Computed values

cubic CaNiO3 in #221 by HSE => DOS spin polarization near EF -11.44 %
C10H5ClF2P2OS in P-1 by r2SCAN+D3(BJ) => computed direct gap Eg,dir 2.289 eV
tetragonal Hf2Co2Pt in #127 by PET-OMat-S (machine-learned potential) => heat of formation -0.62 eV per atom
monoclinic V2Cr2C3 in #12 by GGA-PBEsol => near-Fermi-level density of states (DOS, window half-width ≈ 0.2 eV) 0.642 states/eV per atom
Mg8Al in I4/mmm by DFT-LDA => average volume per atom 21.0 Å³/atom
Pd3Ni2AgIn2 in R3m by HISS => computed energy band gap 0.00 eV
monoclinic Ti5Co2 in #15, external pressure of 15 GPa by HSEsol (remark: doubtful: the average over energy may be far from the value at the Fermi level itself, and can even change the other way) => near-Fermi-level density of states (DOS, window half-width ≈ 0.4 eV) 0.424 states/eV per atom
monoclinic FeCoPd4Ni5 in #8, biaxial ε∥ = +1.5%, (001) plane by GGA-PBEsol => unit-cell edge length a 13.30 angstrom, lattice parameter b 3.702 angstrom, unit cell dimension c 5.699 angstrom, ρ 10.23 g cm⁻³, mean nearest-neighbor separation 2.476 angstrom, d_min(Co–first shell) 2.445 angstrom
trigonal GeAs4STe6 in #164 by rev-vdW-DF2 => computed energy band gap 0.35 eV
monoclinic C13H10N4O5 in #5 by r2SCAN+D3(BJ) (remark: doubtful) => direction-averaged hole mass mh (harmonic mean) 3.620 m_0
tetragonal XeF2 in #139, external pressure of 2 GPa by HSE06+D3 => relative volume change -14.09 %
orthorhombic AuCu4Mg3Zn in #42 by HSE => near-Fermi-level density of states (DOS, window half-width ≈ 0.2 eV) 0.242 states/eV per atom
cubic Nb3Ir in #223, biaxial ε∥ = -2.4%, (111) plane by GGA-PBEsol => near-Fermi-level density of states (DOS, window half-width ≈ 0.2 eV) 0.691 states/eV per atom, strain-induced change in total energy 21.90 meV per atom, mean in-plane stress (negative in compression) -8.930 GPa
tetragonal Sr2RuPd3Ga4 in #115 by mBEEF (remark: doubtful: it includes the strain energy of another functional's geometry) => heat of formation -0.72 eV per atom
InSiO3 in P-31m, -3% uniaxial strain along [1-100] by GGA-PBEsol => me* 0.32 m_0
orthorhombic Al4B3P7 in #44 by TASK => me* 0.35 m_0
rhombohedral Hf3Te2Se in #155 by GGA-PBEsol => bulk modulus 120 GPa
hexagonal ScPt5 in #191 by PET-OMat-S (machine-learned potential) => average volume per atom 17.9 Å³/atom
orthorhombic ScAgAlSn in #47 by HSE12s => near-Fermi-level density of states (DOS, window half-width ≈ 0.2 eV) 0.269 states/eV per atom, average vF 8.948 10⁵ m/s, Hill shear modulus 45.00 GPa, aggregate Young's modulus Y (VRH) 114.1 GPa, ν (Hill average) 0.268, longitudinal sound velocity vl (polycrystalline) 4.741 km/s
cubic PbHfO3 in #221 by mBJ => computed energy band gap 3.58 eV [experiment: PbHfO3 (perovskite, Pbam): band gap 3.4 eV (optical measurement)]
Cr2Ga2SeS5 in Cm, spins alternating (001) planes by rev-vdW-DF2 => maximum site-projected spin moment 2.835 μB, energy referenced to the state obtained from a ferromagnetic (FM) initial guess 9.29 meV per Cr atom
IrAg2Cu2Al5 in Cm by r2SCAN+rVV10 => average volume per atom 15.3 Å³/atom
tetragonal Zr2Co2Sn in #127, -1.5% uniaxial strain parallel to [001] by r²SCAN => average volume per atom 16.7 Å³/atom
monoclinic C6H8Cl2N2Pd in #13 by r2SCAN+rVV10 => unit-cell edge length a 6.938 angstrom, lattice parameter b 10.37 angstrom, unit cell dimension c 6.573 angstrom, ρ 2.236 g cm⁻³, mean nearest-neighbor separation 1.277 angstrom, conventional-cell β 116.3 degrees [experiment: a = 7.073, b = 10.408, c = 6.702 Å (single crystal, 296 K, single-crystal X-ray diffraction, on the paper's own axes)]